Computed values

Ti2PbBaO6 (Cm) was studied in DFT-r2SCAN, where its volumetric mass density equals 6.972 g/cm^3, its avg. NN distance rNN equals 2.033 Å, its unit cell dimension a equals 5.725 Å, its unit-cell edge length b equals 5.662 Å, its cell length c equals 7.881 Å and its lattice angle β of the conventional cell equals 90.00 deg.
Within DFT-r2SCAN, GaZn3Ir2Fe4Ru2Ti4 (Fmm2) (at a pressure of 6 GPa) is found to have a d_max from Fe to its first coordination shell of 2.621 Å and a volumetric change of -3.944 %.
Within DFT-r2SCAN, Heusler FeCo2Si (strained +1.8% in shear between [001] and [110]) is found to have an electronic DOS in a window of about ±0.2 eV centered on the Fermi energy of 0.149 states/eV per atom, a near-EF spin polarization of 80.62 % and a largest single-site spin moment (m_max) of 3.183 μB. In experiments on unstrained FeCo2Si (L2_1 full Heusler, Fm-3m), the ordered moment is 2.6 μB (for Fe, 300 K, XMCD at L2).
ordered ZnSe0.2Te0.8 (Cm) was studied in DFT-PBEsol, where its conduction-band effective mass equals 0.08 m_e.
Within r²SCAN+D3(BJ), tungsten disulfide (R-3m) is found to have a compression modulus of 51 GPa. Measurements on WS2 (P63/mmc) find a bulk modulus of 61 GPa.
Within DFT (LDA), CaPb2S3 (I4/mmm) is found to have a formation energy of -1.28 eV per atom.
WY6O12 (R-3) was studied in HSE06+BSE, where its ground-state direct-exciton binding energy equals 1.110 eV, its lowest bright exciton energy equals 4.064 eV and its RI at 589 nm (incl. excitons) equals 2.161.
Within rVV10, GaBNAs (Cmm2) is found to have a formation energy of -0.01 eV per atom.
Within CHGNet 0.3.0 (machine-learned potential), Co4TiSi3 (I4/mmm) (at a pressure of 9 GPa) is found to have a volume per atom of 10.7 Å³ per atom.
Ga2Zn2MgSr (P-3m1) was studied in DFT-PBEsol, where its electronic DOS in a window of about ±0.2 eV centered on the Fermi energy equals 0.378 states/eV per atom.
Zr3KO6 (Cm) was studied in SevenNet-l3i5 (machine-learned potential), where its formation energy equals -2.88 eV per atom.
Within MACE-MPA-0 (machine-learned potential), In2PtIrMg4 (P-6m2) is found to have a C44 of 26.23 GPa, a Poisson's ratio (Voigt–Reuss–Hill average) of 0.350, a polycrystalline longitudinal elastic wave velocity vl of 3.948 km/s, an isotropic aggregate VS of 1.898 km/s and a θD from elastic constants of 234.1 K.
XeC2O4F2 (C2/m) (at a pressure of 0.5 GPa) was studied in HSE06+D3(BJ) (remark: without LO-TO splitting), where its highest phonon wavenumber at q = 0 (without LO–TO splitting) equals 2419 cm⁻¹.
Within DFT-PBEsol, Mo2W5 (R-3m) (on the lattice of Ta2W5) is found to have a computed band gap of 0.00 eV.
Within r²SCAN+rVV10+SOC, GeCl3F3Si (C2/m) is found to have a volume per atom of 22.5 Å³ per atom.
Within DFT-PBEsol, HfTi2CrN4 (Cmmm) (+1% [010] uniaxial strain) is found to have a volume per atom of 9.6 Å³ per atom.
La3AsS3 (P21/m) (+1.6% [001] uniaxial strain) was studied in DFT-HSE06, where its d_max from La to its first coordination shell equals 3.195 Å and its mean lateral strain ε_lat equals -0.425 %.
Lu3CuSiSe7 (P63) (on the lattice of La3CuSiSe7) was studied in N12, where its conduction-band effective mass equals 0.43 m_e.
Ni4Co3RuGe4 (P3m1) was studied in DFT-r2SCAN, where its total magnetic moment per atom equals 0.30 μB per atom.
Within DFT-r2SCAN, CoTa (Pm-3m) (remark: not the ground state) is found to have a C12 of 161.8 GPa, a C44 of 107.0 GPa, a largest single-site spin moment (m_max) of 1.669 μB, a Poisson's ratio (Voigt–Reuss–Hill average) of 0.305, a polycrystalline longitudinal elastic wave velocity vl of 5.057 km/s and an isotropic aggregate VS of 2.679 km/s.
Within revTPSS, YTiF6 (Fm-3m) is found to have a total magnetic moment per atom of 0.12 μB per atom.
Tl6Zr (Fm-3m) was studied in OFR2 (remark: doubtful), where its electronic DOS in a window of about ±0.2 eV centered on the Fermi energy equals 0.485 states/eV per atom.
Within DFT-HSE06, PbRb2Br4 (C2/m) (cell parameters taken from Rb2PbI4) is found to have a computed band gap of 3.50 eV.
Sn2AgSe3 (Immm) ((001) plane strained biaxially by +2%) was studied in DFT-r2SCAN, where its d_max from Sn to its first coordination shell equals 2.936 Å and its out-of-plane strain normal to (001) equals -2.013 %.